Simulation summary

Calculations on Ga2TeS [R-3m] (+1% biaxial strain in the (10-10) plane) with r2SCAN meta-GGA yield a volume of 22 Å³/atom.

Calculations on GeSi3 [P3m1] (-3% biaxial strain in the (0001) plane) with Tersoff (force field) yield a volume of 20 Å³/atom.

Calculations on HfZr [P-6m2] with GGA-PBE yield a volume of 23 Å³/atom.

With PET-OMAD-S+D3(BJ) (machine-learned potential), we obtain for Ga2SeS [P21/m] a volume of 20 Å³/atom.

Calculations on Y3Sc2InN6 [Cm] (-1.5% biaxial strain in the (010) plane) with GGA-PBEsol yield a volume of 13 Å³/atom.

With PET-MAD-S 1.6 (machine-learned potential), we obtain for hcp Ag [P63/mmc] a volume of 17 Å³/atom. Measurements on Ag (P63/mmc) find a volume of 17.81 Å³/atom (diffraction).

Calculations on Mo2IrCo [P3m1] with GGA-PBEsol yield a volume of 14 Å³/atom.

Calculations on NiSn3O2F10 [C2/m] with PBE+U yield a volume of 14 Å³/atom.

With PW91, we obtain for Ga4PAs3 [Pc] a volume of 23 Å³/atom.

Calculations on Sr2TiTaO6 [P4/mmm] with vdW-DF-C09 yield a volume of 13 Å³/atom.

With DFT-LDA, we obtain for MgTiAgTl [F-43m] a volume of 18 Å³/atom.

Calculations on ZrTi3Si4 [Pmmm] with SevenNet-l3i5 (machine-learned potential) yield a volume of 16 Å³/atom.

With PET-OMat-S+D3(BJ) (machine-learned potential), we obtain for CaB6 [Pm-3m] a volume of 10 Å³/atom. Measurements on CaB6 (Pm-3m) find a volume of 10.21 Å³/atom (diffraction).

Calculations on AuZn2Ga2 [Ccc2] (-1% biaxial strain in the (010) plane) with MACE-MPA-0 (machine-learned potential) (remark: doubtful: it relaxed to a cell whose proportions differ from the given one's by over 8%) yield a volume of 18 Å³/atom.

With GGA-PBE, we obtain for MgZnRh4O8 [F-43m] a volume of 11 Å³/atom.

With EAM (force field), we obtain for AgCu2Au [P3m1] (+2.4% biaxial strain in the (10-10) plane) a volume of 15 Å³/atom.

With MEAM (force field), we obtain for Mn3Co2Ni [P4/mmm] (-0.8% biaxial strain in the (001) plane) a volume of 11 Å³/atom.

Calculations on MgCd4O5 [Cm] (+2% uniaxial strain along [010]) with r2SCAN meta-GGA yield a volume of 15 Å³/atom.

Calculations on Cu4BN2Cl [P4/mmm] with GGA-PBEsol yield a volume of 12 Å³/atom.

With GGA-PBEsol, we obtain for ZrCo2 [Fd-3m] a volume of 13 Å³/atom. Experimentally, it has a volume of 13.89 Å³/atom (diffraction).

With GGA-PBEsol, we obtain for Ga3AlAs4 [P3m1] (+1.2% uniaxial strain along [0001]) a volume of 23 Å³/atom.

With PBE+D3(BJ), we obtain for Al8Se5S3 [Pm] (+1.6% biaxial strain in the (001) plane) a volume of 24 Å³/atom.

With GGA-PBEsol, we obtain for InGa2Sb2As [P3m1] (-0.5% biaxial strain in the (11-20) plane) a volume of 28 Å³/atom.

With PBE+D3(BJ), we obtain for GeSc2Se2Te2 [R-3m] (at 1 GPa) a volume of 26 Å³/atom.